| Formula | Space group | Case | Method | Remark | Calculated band gap Eg [eV] | experiment |
|---|---|---|---|---|---|---|
| hexagonal Nb₄Ga₃ | P6/mmm | uniaxial ε_[1-100] = +1%, ε⊥ = 0 | AM05 | - | 0.00 | - |
| La6SiPb2 | Amm2 | - | vdW-DF3-opt2 | - | 0.00 | - |
| tetragonal TaNbW₆ | P4/mmm | biaxial ε∥ = +3%, (001) plane | DFT (LDA) | - | 0.00 | - |
| trigonal SrMgAg₂In₂ | P-3m1 | +1% biaxial strain parallel to (0001), zero out-of-plane strain | DFT-r2SCAN | - | 0.00 | - |
| orthorhombic Ni₃O₄ | Cmmm | biaxial ε∥ = +3%, (001) plane | DFT-PBEsol | - | 0.00 | - |
| triclinic Hf₃TiRh₄Si₄ | P-1 | - | HSE12 | - | 0.00 | - |
| cubic Cs₂LiGaF₆ | Fm-3m | - | DD-r2SCANH | - | 11.35 | - |
| trigonal As₂WTe₃ | P-3m1 | fixed As₂SbTe₃ cell | MS2 | - | 0.00 | - |
| monoclinic Sn₄Cd₂S₃Te₃ | P2/m | - | B3PW91 | doubtful | 0.49 | - |
| Cr2B | I4/mcm | +2% uniaxial strain along [001], other dimensions held | DFT-PBEsol | - | 0.00 | unstrained Cr2B (tetragonal, I4/mcm): band gap 0 eV (metallic, no gap) |
| hexagonal Xe | P6₃/mmc | pressure: 3 GPa | HSE06+D3 | - | 7.61 | Xe (Fm-3m) at ambient pressure: optical gap 8.37 eV (n=1 exciton in vacuum-ultraviolet absorption) |
| cubic Cs₂NaNF₆ | Fm-3m | pressure: 3 GPa | SCAN+rVV10 | - | 3.26 | - |
| monoclinic BaSrZrS₄ | P2₁/m | fixed BaSrTiS₄ cell | PBEsol0 | - | 3.85 | - |
| orthorhombic WTa | Cmme | fixed WMo cell | LDA+SOC | - | 0.00 | - |
| monoclinic LiBi₄Nb₃O₁₄ | C2/c | - | DFT-HSE06 | - | 3.99 | band gap 3.0 eV |
| tetragonal La₄ZnCdAs₈ | I-42m | ε_[100] = +1%, uniaxial | DFT-r2SCAN | - | 0.00 | - |
| orthorhombic C₆H₂I₂N₂O | P2₁2₁2₁ | - | rVV10 | - | 1.35 | - |
| cubic SrSnO₃ | Pm-3m | - | HSE12s | - | 3.50 | SrSnO3 (Pnma): band gap 4.16 eV |
| La2AuZnSi2 | P-6m2 | - | HSE12s | - | 0.00 | - |
| tetragonal PdCu₈ | I4/mmm | - | DFT-HSE06 | - | 0.00 | - |
| Cd6Cu | R-3 | on the lattice of Ag6Cu | vdW-DF3-opt1 | - | 0.00 | - |
| trigonal MgSnCl₆ | P312 | - | PBE0 | - | 3.94 | - |
| rhombohedral MnAl₂TiO₆ | R3 | - | evGW0@r2SCAN | not the ground state | 4.05 | - |
| tetragonal Mn₆GaGe | P4/mmm | biaxial ε∥ = -1%, (100) plane | DFT-r2SCAN | - | 0.00 | - |
| rhombohedral Fe₆Co | R-3m | pressure: 1.5 GPa | DFT-HSE06 | - | 0.00 | - |
| rhombohedral TiSn₃S₇Se | R3m | ε_[0001] = -1%, uniaxial | GW (G0W0 from HSE06) | - | 1.51 | - |
| orthorhombic Br₃F | Cmc2₁ | - | HSE06+D3 | - | 3.02 | - |
| orthorhombic SAsF₃ | Pnma | - | rev-vdW-DF2 | doubtful: it relaxed to a cell whose proportions differ from the given one's by over 8% | 2.24 | - |
| Co4CuRhAl2 | Cmmm | - | DFT-r2SCAN | - | 0.00 | - |
| Mn2CoSn | F-43m | at 20 GPa | DFT-HSE06 | doubtful | 0.00 | - |
| tetragonal RbKMgSnTe₄ | P422 | - | mTASK | - | 1.70 | - |
| orthorhombic GaS | Cmcm | - | rev-vdW-DF2 | - | 1.53 | GaS (phase not stated): band gap 2.5 eV (indirect, bulk) |